When CsKNaAs (P-3m1) (constrained to the CsKNaP lattice) is calculated with MACE-MPA-0 (machine-learned potential) (remark: without LO-TO splitting), the top zone-centre optical mode is 187 1/cm. When Ti2W (I4/mmm) (+3% equibiaxial strain in (001), other strain components zero) is calculated with LDA, the near-Fermi-level density of states (DOS, window half-width ≈ 0.2 eV) is 1.802 states/eV per atom and the average electron speed at the Fermi level is 2.388 10⁵ m/s. We ran r2SCANh+SOC on SrPtTeO6 (P312) (-4.5% (0001) biaxial strain) and found that its calculated energy band gap is 4.09 eV. We ran PBEsol on Cs2AuF (Cmcm) and found that its frequency of the lowest Γ-point optical mode (negative values denote imaginary frequencies) is -51.74 1/cm. We ran GFN1-xTB (tight binding) on Cu8Ga (I4/mmm) (remark: without LO-TO splitting) and found that its top zone-centre optical mode is 147 1/cm. We ran r2SCAN+rVV10 on AgBC4N4 (P-43m) and found that its calculated min. direct gap is 4.664 eV. We ran r²SCAN on MgCd2ZnTe4 (P-42m) and found that its formation energy is -0.68 eV atom⁻¹. We ran AM05 on InTaTe4 (P2/c) and found that its near-Fermi-level density of states (DOS, window half-width ≈ 0.4 eV) is 0.492 states/eV per atom. We ran PBEsol on RbCdIrI4Cl2 (C2) and found that its formation energy is -0.87 eV atom⁻¹. When BiSbSe2Te (P21/m) is calculated with rVV10, the Voigt–Reuss–Hill shear modulus is 20.28 GPa, the VRH Young's modulus is 51.01 GPa and the ν_VRH is 0.257. When LaLuS2 (R-3m) is calculated with SevenNet-l3i5 (machine-learned potential), the frequency of the lowest Γ-point optical mode (negative values denote imaginary frequencies) is 86.41 1/cm. When TiSi2O6 (P-31m) is calculated with r²SCAN, the formation energy is -2.99 eV atom⁻¹. When PTeSe (C2/m) is calculated with PBEsol+D3(BJ), the near-Fermi-level density of states (DOS, window half-width ≈ 0.2 eV) is 0.140 states/eV per atom. We ran WC on TiPtNiZn (I-4m2) (-2.25% uniaxial strain along [100]) and found that its average electron speed at the Fermi level is 1.595 10⁵ m/s. We ran PET-OMat-S (machine-learned potential) on YAs2P (Pm) (remark: without LO-TO splitting) and found that its top zone-centre optical mode is 324 1/cm. We ran r2SCAN+rVV10 on NaTlO (R-3m) and found that its formation energy is -1.08 eV atom⁻¹. In experiments on unstrained Se (P3221), the volume is 27.10 Å³/atom (diffraction). We ran optB88-vdW on trigonal Se (P3121) (-0.75% uniaxial strain along [1-100]) (remark: doubtful: it relaxed to a cell whose proportions differ from the given one's by over 8%) and found that its volume per atom is 26.8 A^3/atom. When Li2CaMg3Au6 (Cmmm) is calculated with r²SCAN, the volume per atom is 18.1 A^3/atom. When Nb3FeRh2 (P4/mmm) is calculated with HSE06, the near-Fermi-level density of states (DOS, window half-width ≈ 0.2 eV) is 0.577 states/eV per atom, the spin polarization around the Fermi energy is 16.22 % and the max. atomic spin moment m_s is 2.971 μ_B. When Ba2SrAs2 (P-3m1) is calculated with HSE06, the length of lattice vector a is 5.453 angstrom, the unit-cell edge length c is 7.088 angstrom, the theoretical density is 4.658 g/cm³, the mean nearest-neighbour (NN) spacing is 3.273 angstrom, the shortest bond length from As to its first coordination sphere is 3.223 angstrom and the longest As–neighbour distance in the first coordination sphere is 3.617 angstrom. We ran PBEsol+D3 on B4P2BiSb (P-4m2) and found that its frequency of the lowest Γ-point optical mode (negative values denote imaginary frequencies) is 88.69 1/cm. When ScInSe2 (P63/mmc) (+2% equibiaxial strain in (0001), other strain components zero) is calculated with PBEsol, the elastic strain energy is 5.980 meV per atom and the mean in-plane normal stress in the tension-positive convention is 1.918 GPa. When VIrAl2 (P4/mmm) is calculated with SCAN, the volume per atom is 13.7 A^3/atom. When LaTi2Ga2 (I4/mmm) is calculated with WC, the magnetic moment per atom is 0.34 μB/atom.